{"formula": "In3GaAlSb5", "sg": "Cm", "case": "at 4 GPa", "xc": "hybrid DFT (HSE06)", "computed band-gap energy [eV]": 1.16}
{"formula": "Ba2 O6 Pb1 Ti1", "sg": "#38", "xc": "DFT (PBEsol)", "θ_D^el [K]": 410.8}
{"formula": "Y2LuAlO6", "sg": "R-3", "case": "+2% biaxial strain in the (10-10) plane", "xc": "r2SCAN0+SOC", "computed band-gap energy [eV]": 6.94}
{"formula": "As2 In5 P2 Sb1", "sg": "#8", "xc": "DFT (r2SCAN)", "minimum first-shell distance around P [Å]": 2.559, "longest P–neighbour distance in the first coordination sphere [Å]": 2.595}
{"formula": "Mo1 Nb2 Ru3", "sg": "#123", "xc": "HSEsol", "computed band-gap energy [eV]": 0.00}
{"formula": "Hf1 N2 O4 Sc2 Zr1", "sg": "#5", "xc": "rev-vdW-DF2", "computed band-gap energy [eV]": 2.17}
{"formula": "K1 Lu1 Se2", "sg": "#164", "case": "-2% equibiaxial strain in (10-10)", "xc": "hybrid DFT (HSE06)", "computed band-gap energy [eV]": 2.79}
{"formula": "Al4 Mo1 Pt2 W1", "sg": "#47", "xc": "AM05", "formation energy per atom [eV per atom]": -0.36}
{"formula": "tetragonal KNbO3", "observed": "volume = 12.98 Å³/atom (diffraction)", "xc": "DFT (PBEsol)", "cell volume per atom [A^3/atom]": 12.8}
{"formula": "Ca1 Si1 Zn1", "sg": "#129", "xc": "DFT (PBEsol)", "remark": "doubtful", "phonon-limited resistivity along the c axis at 300 K [micro-ohm cm]": 162.1}
{"formula": "CdZn4Se2Te3", "sg": "R3m", "case": "-2% uniaxial strain along [1-100]", "xc": "hybrid DFT (HSE06)", "lowest zone-center optical phonon frequency (negative if imaginary) [cm⁻¹]": 26.77}
{"formula": "Se1 Ti1", "sg": "#194", "xc": "optB86b-vdW", "average DOS within approximately ±0.2 eV of the Fermi level [states/eV per atom]": 0.627, "average band velocity magnitude at E_F [10⁵ m/s]": 2.523}
{"formula": "Mg2SiO4", "sg": "I-42d", "observed": "Mg2SiO4 (forsterite, Pnma): size of the birefringence = 0.035 (at 589 nm, gamma minus alpha); Mg2SiO4 (olivine): refractive index = 1.651 (at 589 nm, mean index)", "xc": "AM05", "orientationally averaged electronic relative permittivity ε_r,∞": 2.761, "directionally averaged long-wavelength refractive index": 1.662, "refractive index difference n_e − n_o": -0.011}
{"formula": "Al1 Be1 In1 Se1 Te3", "sg": "#1", "xc": "DFT (PBEsol)", "bulk modulus K [GPa]": 37}
{"formula": "Co2 Ge2 Ni1", "sg": "#160", "xc": "hybrid DFT (HSE06)", "remark": "without LO-TO splitting", "highest Γ-point phonon frequency [cm⁻¹]": 296}
{"formula": "O5 Si1 V2", "sg": "#141", "case": "uniaxial [001] strain of -4.5%", "xc": "DFT (PBEsol)", "computed band-gap energy [eV]": 0.00}
{"formula": "B3 In1 N4", "sg": "#215", "case": "under an applied pressure of 6 GPa", "xc": "DFT (r2SCAN)", "cell volume per atom [A^3/atom]": 7.9}
{"formula": "Al1 Nb1 Zn2", "sg": "#123", "xc": "hybrid DFT (HSE06)", "remark": "doubtful: it includes the strain energy of another functional's geometry", "formation energy per atom [eV per atom]": -0.33}
{"formula": "YInSe3", "sg": "P3m1", "xc": "rev-vdW-DF2", "bulk modulus K [GPa]": 33}
{"formula": "C1 Cr1 N2 Nb2", "sg": "#71", "case": "-1.5% equibiaxial strain in (010)", "xc": "DFT (r2SCAN)", "longest Nb–neighbour distance in the first coordination sphere [Å]": 2.267, "strain perpendicular to the (010) plane [%]": 0.708}
{"formula": "AuBe5-type ZrCu5", "xc": "DFT (PBEsol)", "cell volume per atom [A^3/atom]": 13.0}
{"formula": "Au1 In1 La1 Pt1", "sg": "#160", "xc": "DFT (r2SCAN)", "ρλ figure of merit for basal-plane transport [10⁻¹⁶ Ω m²]": 11.20, "ρλ along the c-axis [10⁻¹⁶ Ω m²]": 21.35}
{"formula": "As4 Ti1 V3 Zr4", "sg": "#12", "xc": "PET-MAD-S 1.6 (machine-learned potential)", "Voigt–Reuss–Hill shear modulus [GPa]": 65.72, "Young's modulus (Voigt–Reuss–Hill average) [GPa]": 168.2, "ω_max(Γ) of the simulation cell [cm⁻¹]": 313.6, "E_mix (ref. ZrTiAs and ZrVAs, both I4/mmm) [meV per atom]": -6.558, "Voigt-Reuss-Hill Poisson ratio ν_VRH": 0.280, "longitudinal sound velocity v_l (polycrystalline) [km s⁻¹]": 5.521}
{"formula": "ilmenite-type ZnGeO3", "case": "+3% equibiaxial strain in (11-20)", "xc": "DFT (r2SCAN)", "computed smallest direct gap [eV]": 2.990}